First-principles data

CoNi2Sb3Sc3 in P3m1; r2SCAN; net magnetization: 0.00 Bohr magnetons per atom
HNbO3Sr2 in Immm; r²SCAN linear response, mean field; mean-field Néel temperature T_N from linear-response theory: 735 K
C2Cl6 in C2/m, scheme: MBD, parts: molecules; PBE+MBD; equilibrium volume V0 at the PBE+MBD level: 24.51 Å3/atom; E_latt (PBE+MBD): 48.6 kJ/mol [measured: C2Cl6 (Pnma): volume = 23.57 Å³/atom (305 K, diffraction)]
RbAgGe2S5 in P2221; r2SCAN; net magnetization: 0.00 Bohr magnetons per atom
B2BeMo in R-3m; PBE; enthalpy of formation: -0.05 eV per atom
B3Na3O9Sc2 in R-3c; r2SCAN; net magnetization: 0.00 Bohr magnetons per atom
BCoMo in Pnma, compare: mixture; LDA against the same mixture; E(compound) − E(competing-phase mixture) in DFT-LDA: -58 meV per atom
Rb2CrBr2Cl2 in Cmce; r²SCAN+U; enthalpy of formation: -1.76 eV per atom
HSbSrZn in Pmn2_1; HSE06; calculated direct band gap: 2.12 eV; volumetric mass density: 5.30 g/cm^3; E_hull (compound itself excluded from the hull): 22 meV per atom
CaNScTe in P4/nmm; HSE06; net magnetization: 0.00 Bohr magnetons per atom
C2CaO6Sr in P2_1/c; r2SCAN; enthalpy of formation: -2.42 eV per atom
Ge2IrU in Immm; r2SCAN; site magnetic moment (max.): 2.44 μ_B; volume magnetization μ0M: 0.00 T; absolute value of the spin polarization at EF: 0.0 %; energy advantage of parallel spin alignment over the best alternative arrangement: -42 meV per magnetic atom